Computed values

C2Br3N [Cmc21], at a pressure of 3 GPa by HSE06+D3 -> cell length a 7.000 Å, unit cell dimension b 7.108 Å, lattice parameter c 9.954 Å, volumetric mass density 3.725 g/cm^3, average distance from each atom to its closest neighbor 1.588 Å
HfZr2NbTe8 [P2/m] by r²SCAN+D3(BJ) -> volumetric mass density 6.896 g/cm^3, average distance from each atom to its closest neighbor 2.862 Å, cell length a 6.748 Å, unit cell dimension b 3.894 Å, lattice parameter c 13.51 Å, lattice angle β of the conventional cell 90.01 degrees
Ti3Nb2Ru3 [Cmmm] by DFT-PBEsol -> atomic volume 15 Å^3/atom
Cr4Co2CAs [P-3m1], constrained to the Cr4Zn2CAs lattice by DFT-HSE06 -> calculated VBM–CBM gap 0.0 eV
Ca3PbSe4 [P4/mmm] by DFT-PBEsol -> atomic volume 26 Å^3/atom
Ir3NiSi2 [Fmmm] by MACE-MPA-0 (machine-learned potential) -> compression modulus 207 GPa
TaCo2 [Fd-3m], at a pressure of 12 GPa by WC -> density of states within about 0.2 eV of the Fermi energy 1.387 states/eV per atom, spin polarization near the Fermi level -9.83 %, maximum spin magnetic moment on a single atom 0.222 μ_B
hexagonal Y2O3 [P-3m1], -3.6% uniaxial strain parallel to [1-100] by DFT-PBEsol -> conduction-band effective mass 0.79 mₑ
Sn3STe2 [Cm] by DFT (LDA) (remark: doubtful: it includes the strain energy of another functional's geometry) -> formation energy from the elements -0.3 eV/atom
Rh2Pd7 [Fmmm] by DFT-PBEsol -> calculated VBM–CBM gap 0.0 eV
TiNi4Au [F-43m], at 10 GPa by CHGNet 0.3.0 (machine-learned potential) -> atomic volume 12 Å^3/atom
BaMgYTaO6 [F-43m], constrained to the BaMgLaTaO6 lattice by DFT-HSE06 -> calculated Eg^dir 4.476 eV
TaSi2 [C2/m], -3% uniaxial strain along [001] by DFT-r2SCAN -> cell length a 9.402 Å, unit cell dimension b 2.815 Å, lattice parameter c 7.958 Å, volumetric mass density 8.225 g/cm^3, average distance from each atom to its closest neighbor 2.574 Å, smallest first-neighbour distance of silicon 2.519 Å [experimental value: unstrained TaSi2 (CrSi2 type (C40), P6222): density 9.072 g/cm³ (X-ray density)]
alpha-CF4 [C2/c] by rev-vdW-DF2 -> atomic volume 12 Å^3/atom [experimental value: volume 13.28 Å³/atom (diffraction)]
Sr2PtNiO6 [R-3], ε_biax = -1.5% in the (11-20) plane by DFT-r2SCAN -> elastic strain energy 4.204 meV atom⁻¹, average in-plane normal stress (+ tensile, − compressive) -3.715 GPa
CuAu2Sn4 [C2/m] by BEEF-vdW -> density of states within about 0.2 eV of the Fermi energy 0.349 states/eV per atom
Y5ScNi2Zn4 [C2/m], +1% biaxial strain in the (001) plane by HSE12s -> calculated VBM–CBM gap 0.0 eV
PdNi [Cmcm], magnetic ordering: ferromagnetic by DFT-r2SCAN -> formation energy from the elements 0.1 eV/atom
NiAs-type PtSn [P63/mmc] by DFT-PBEsol -> formation energy from the elements -0.6 eV/atom [experimental value: formation enthalpy -117.2 kJ/mol (298 K, direct calorimetry)]
Al2CS [I-42d] by HSEsol -> calculated Eg^dir 2.419 eV, harmonic average of the effective mass of holes over crystal directions 0.495 mₑ
GaSeF [C2/m] by rev-vdW-DF2 -> atomic volume 19 Å^3/atom
Ni2AgS4 [P2/m], ε_biax = -2.4% in the (001) plane by DFT-HSE06 -> density of states within about 0.4 eV of the Fermi energy 0.112 states/eV per atom
CrPd9Au2 [I4/mmm], I4/mmm order with 56% unlike pairs by DFT-PBEsol (remark: doubtful) -> maximum spin magnetic moment on a single atom 2.775 μ_B, energy relative to the P4/mmm ordering 7.856 meV atom⁻¹
Ti6ZnSn [P4/mmm] by PET-MAD-S 1.6 (machine-learned potential) -> G_VRH 32.55 GPa, polycrystalline Young's modulus (Hill) 87.52 GPa, elastic stiffness coefficient c11 153.0 GPa, elastic stiffness coefficient c12 53.06 GPa, elastic stiffness coefficient c13 83.96 GPa, elastic stiffness coefficient c33 101.8 GPa
FeRh2Al [P4/mmm] by SCAN+rVV10 -> net magnetic moment μ 1.1 μ_B/atom
BaLi4Sb2 [R-3m] by DFT-r2SCAN -> formation energy from the elements -0.9 eV/atom
BaSrLa2CoTe2O12 [R3] by DFT-r2SCAN (remark: doubtful) -> harmonic average of the effective mass of holes over crystal directions 7.687 mₑ
α-PbO2-type SnO2 [Pbcn], ε_biax = -1.5% in the (100) plane by PET-OMAD-S+D3(BJ) (machine-learned potential) -> atomic volume 12 Å^3/atom [experimental value: unstrained SnO2 (P42/mnm): volume 11.92 Å³/atom (diffraction)]
CdHg4SeTe4 [Imm2], ε_biax = -1% in the (001) plane by rev-vdW-DF2 -> calculated VBM–CBM gap 0.0 eV
Ba3SrGe2O8 [Amm2], +4.5% shear, axes [100] and [010] by DFT-HSE06 -> calculated VBM–CBM gap 4.3 eV
Rb2Sc2Bi2Te [I4/mmm] by optB88-vdW -> density of states within about 0.2 eV of the Fermi energy 0.323 states/eV per atom
CaPb3 [Pm-3m], ε_biax = -2% in the (001) plane by DFT (LDA) (remark: doubtful) -> density of states within about 0.2 eV of the Fermi energy 0.425 states/eV per atom, average vF 5.332 10⁵ m/s